First-principles data

At the SevenNet-0 (machine-learned potential) level, NaIF₆ (R3̄) (remark: doubtful: it relaxed to a cell whose proportions differ from the given one's by over 8%) shows a volume of 15.8 Å³/atom.
At the BEEF-vdW level, NaK₂P (sodium potassium phosphide) (Fm3̄m) shows a volume of 31.5 Å³/atom.
At the PET-OMAD-S (machine-learned potential) level, Ba₂Cu₃AgO₄ (barium copper silver oxide) (C2/m) shows a volume of 16.7 Å³/atom.
According to DFT-PBEsol, Ba2SbO6 (Fm-3m) has a volume of 15.7 Å³/atom.
At the DFT-r2SCAN level, Sr₅MgSe₅S (Cm) shows a volume of 28.7 Å³/atom.
According to DFT-PBEsol, Ba₂LiAgP₂ (barium lithium silver phosphide) (C2/m) has a volume of 24.8 Å³/atom.
At the DFT-PBEsol level, CaY4 (I4/m) shows a volume of 32.0 Å³/atom.
According to DFT-r2SCAN, antimony (Sb) (I4/mmm) (remark: doubtful: it relaxed to a cell whose proportions differ from the given one's by over 8%) has a volume of 27.8 Å³/atom. In the lab, Sb (R-3m) shows a volume of 29.99 Å³/atom (78 K, diffraction).
According to DFT-r2SCAN, InAl₄As₄Bi (R3m) has a volume of 25.7 Å³/atom.
At the DFT-HSE06 level, Sr₃Al₂SnGe (strontium aluminum tin germanide) (Imm2) shows a volume of 30.2 Å³/atom.
At the rVV10 level, the La-Ir-Ni compound La₂IrNi (R3m) shows a volume of 28.2 Å³/atom.
According to SevenNet-l3i5 (machine-learned potential), Fe₅Ge (iron germanide) (C2/m) has a volume of 11.8 Å³/atom.
According to MACE-MPA-0 (machine-learned potential), the Cr-Pt compound CrPt₅ (P4/mmm) has a volume of 15.1 Å³/atom.
At the DFT-PBEsol level, 4H-zinc sulphide shows a volume of 19.2 Å³/atom. When ZnS (P63mc) is measured, the volume is 19.81 Å³/atom (4-layer polytype, diffraction).
According to DFT-PBEsol, RuCoAl (Cmcm) (-0.8% biaxial strain in the (001) plane) has a volume of 12.4 Å³/atom.
At the AM05 level, RuB2-type osmium diboride (-2% biaxial strain in the (001) plane) shows a volume of 8.8 Å³/atom. As measured, unstrained OsB2 (Pmmn) has a volume of 9.14 Å³/atom (diffraction).
At the MACE-MPA-0 (machine-learned potential) level, the Ca-Pd-Au compound Ca₂Pd₃Au (R3̄m) shows a volume of 19.9 Å³/atom.
At the r2SCAN+D3(BJ)-ATM+SOC level, Na₂InGaSe₄ (sodium indium gallium selenide) (I4̄2m) shows a volume of 28.1 Å³/atom.
At the DFT-HSE06 level, IrPdCuAl (F-43m) (+0.5% uniaxial strain along [110]) shows a volume of 13.3 Å³/atom.
According to BEEF-vdW, BaCd₂Ge₂ (barium cadmium germanide) (I4/mmm) has a volume of 26.7 Å³/atom. Measurements on it find a volume of 25.03 Å³/atom (298 K, diffraction).
According to GFN1-xTB (tight binding), W₃S₈O (Cmmm) (at 8 GPa) has a volume of 24.6 Å³/atom.
At the DFT-PBEsol level, Cu₃TaS₂Te₂ (Cmm2) shows a volume of 22.5 Å³/atom.
According to DFT-PBEsol, Ga2AlBP4 (P3m1) (+3% biaxial strain in the (10-10) plane) has a volume of 18.8 Å³/atom.
At the PET-OMat-S (machine-learned potential) level, PbCd4S3Se2 (C2/m) shows a volume of 23.2 Å³/atom.
At the DFT-PBEsol level, A15 trichromium silicide (-2% biaxial strain in the (111) plane) shows a volume of 10.8 Å³/atom. In the lab, unstrained Cr3Si (Pm-3n) shows a volume of 11.81 Å³/atom (diffraction).
At the DFT-PBEsol level, Ba2BiTaO6 (C2/m) (+2% uniaxial strain along [001]) shows a volume of 15.6 Å³/atom.
At the DFT-r2SCAN level, LaCo₂Ge₂ (lanthanum cobalt germanide) (I4/mmm) shows a volume of 17.0 Å³/atom.
According to DFT-r2SCAN, ordered Ge₀.₂Si₀.₈ (I4̄m2) (at 0.5 GPa) has a volume of 20.5 Å³/atom.
At the DFT-r2SCAN level, ordered Sn₀.₅Ge₀.₅Se₂ (P4̄2c) shows a volume of 29.5 Å³/atom.
According to DFT-PBEsol, rhombohedral LaAlO3 (R-3c) has a volume of 10.8 Å³/atom. Measurements on LaAlO3 (R-3c) find a volume of 10.85 Å³/atom (diffraction).
At the DFT-r2SCAN level, full-Heusler TaFe2Al (Fm-3m) (+1.6% biaxial strain in the (110) plane) shows a volume of 12.9 Å³/atom.
At the DFT-PBEsol level, Al₂B₂P₃As (P3m1) shows a volume of 16.2 Å³/atom.